{"formula": "Ta3W4Mo", "sg": "P4/mmm", "case": "(110) surface, 6.8 Å film", "xc": "DFT-HSE06", "remark": "doubtful", "DOS near EF (about ±0.2 eV) [states/eV per atom]": 0.707}
{"formula": "BaCdOS", "case": "thin (11-20)-oriented layer, about 8 Å thick, orientation given in the ordered crystal's axes, with lead in place of the outermost barium", "xc": "SG4", "CBM depth below vacuum [eV]": 2.91}
{"formula": "molybdenum nitride (Mo2N)", "sg": "Pmmn, orthorhombic", "case": "neutral molybdenum vacancy (14-fold site), 24-atom supercell", "xc": "PBEsol+DMFT", "largest paramagnetic-state d-shell local moment at long times [μB]": 0.140, "largest instantaneous d-shell magnetic moment [μB]": 1.756}
{"formula": "Ba-Sr-Au compound Ba5Sr2Au2", "sg": "P-3m1, trigonal", "case": "(11-20) surface plane, t_film = 8.9 Å", "xc": "DFT-PBEsol", "WF [eV]": 2.46}
{"formula": "orthorhombic AgCNS", "sg": "Pnnm, orthorhombic", "case": "vanadium replacing silver, site fraction 1/8", "experiment": "AgCNS (C2/c): band gap = 3.4 eV (powder, nanostructure, diffuse reflectance)", "xc": "DFT (LDA)", "calculated maximum bandgap in the neighbourhood of the Fermi energy [eV]": 0.870, "calculated occupied-unoccupied gap [eV]": 0.341}
{"formula": "In2Ga2As3Sb", "sg": "Fmm2", "case": "Si substituting for Sb, 1 in 4", "xc": "DFT-r2SCAN", "ΔE_sub [eV]": 1.12}
{"formula": "AgCuSn", "sg": "F-43m", "xc": "DFT-HSE06", "DOS near EF (about ±0.4 eV) [states/eV per atom]": 0.318}
{"formula": "Fe-Ni-Pt compound Fe2Ni3Pt4", "sg": "Fmm2, orthorhombic", "xc": "DFT-r2SCAN", "remark": "doubtful: it includes the strain energy of another functional's geometry", "ΔHf [eV atom⁻¹]": -0.23}
{"formula": "β-Ti3Au", "case": "hafnium replacing gold, site fraction 1/8", "xc": "DFT-HSE06", "ΔE_sub [eV]": 3.03}
{"formula": "V-Co-Al compound V2CoAl", "sg": "I4/mmm, tetragonal", "case": "neutral vanadium vacancy (next to 4 Al, 2 Co and 8 V), 32-atom supercell", "xc": "DFT-PBEsol", "DOS near EF (about ±0.4 eV) [states/eV per atom]": 0.954, "DOS spin polarization near EF [%]": 2.58, "net spin magnetisation per cell [μB]": 3.24, "largest local spin magnetic moment μ_spin [μB]": 0.444}
{"formula": "chromium aluminum selenide (CrAlSe3)", "sg": "Cmc21, orthorhombic", "case": "neutral aluminum vacancy, 30-atom supercell", "xc": "rVV10", "calculated occupied-unoccupied gap [eV]": 0.000}
{"formula": "Fe-Ru-Co-Ni compound Fe3RuCoNi2", "sg": "Amm2, orthorhombic", "xc": "DFT-PBEsol", "ΔHf [eV atom⁻¹]": 0.12}
{"formula": "Lu-Rh-Sn compound LuRhSn", "sg": "P-62m, hexagonal", "case": "(10-10) surface plane, t_film = 19.5 Å", "xc": "DFT-r2SCAN", "surface energy per unit area [J m-2]": 1.50}
{"formula": "CrB-type TaB", "experiment": "a = 3.28, b = 8.67, c = 3.15 Å (polycrystal, X-ray diffraction, on the paper's own axes)", "xc": "DFT-r2SCAN", "a-axis length [Å]": 3.282, "unit-cell edge length b [Å]": 8.699, "c-axis lattice parameter [Å]": 3.155}
{"formula": "Lu-Zn compound LuZn12", "sg": "C2/m, monoclinic", "case": "gallium replacing zinc (10-fold site), site fraction 1/24", "xc": "DFT-r2SCAN", "DOS near EF (about ±0.4 eV) [states/eV per atom]": 0.197}
{"formula": "Co-Ni-Zn compound CoNi2Zn", "sg": "I4/mmm, tetragonal", "case": "iridium replacing cobalt, site fraction 1/8", "xc": "r2SCAN+rVV10", "ΔE_sub [eV]": 0.08}
{"formula": "palladium selenide (PdSe)", "sg": "P42/m, tetragonal", "experiment": "PdSe (P42/mbc): volume = 19.50 Å³/atom (153 K, diffraction)", "xc": "PET-MAD-S 1.6 (machine-learned potential)", "atomic volume [A^3/atom]": 19.9}
{"formula": "Ti-Cu-Al compound TiCuAl", "sg": "I4mm, tetragonal", "case": "neutral titanium vacancy, 27-atom supercell", "xc": "DFT-r2SCAN", "DOS near EF (about ±0.4 eV) [states/eV per atom]": 0.673}
{"formula": "calcium palladium sulfide (CaPd3S4)", "sg": "Pm-3n, cubic", "case": "nitrogen replacing sulfur, site fraction 1/16", "xc": "DFT (LDA)", "remark": "doubtful: the moment doesn't fit the electron count, so bands are partly filled on this k-mesh", "net spin magnetisation per cell [μB]": 0.854, "largest local spin magnetic moment μ_spin [μB]": 0.509}
{"formula": "cesium protactinium fluoride (Cs2PaF7)", "sg": "C2/c, monoclinic", "xc": "DFT-r2SCAN", "calculated maximum bandgap in the neighbourhood of the Fermi energy [eV]": 4.705, "calculated occupied-unoccupied gap [eV]": 4.705}
{"formula": "Pt-Ga compound Pt8Ga", "sg": "I4/mmm, tetragonal", "case": "(100) surface plane, t_film = 8.3 Å", "xc": "DFT-r2SCAN", "WF [eV]": 5.21}
{"formula": "Hf3C2O", "sg": "C2/m, monoclinic", "xc": "DFT-r2SCAN", "calculated E_gap [eV]": 0.00}
{"formula": "In2Al3P5", "sg": "Cm", "xc": "DFT-r2SCAN", "a-axis length [Å]": 6.906, "unit-cell edge length b [Å]": 3.987, "c-axis lattice parameter [Å]": 16.49}
{"formula": "V2FeGa", "sg": "Ama2", "case": "(110) surface, 3.7 Å film", "xc": "DFT-PBEsol", "surface energy per unit area [J m-2]": 2.42}